DFT results

Calculations on CsCl-type LiPd (Pm-3m) (+2% biaxial strain in the (111) plane) with HSE06 yield a volume of 13.5 Å3/atom. As measured, unstrained LiPd (Pm-3m) has a volume of 13.31 Å³/atom (diffraction).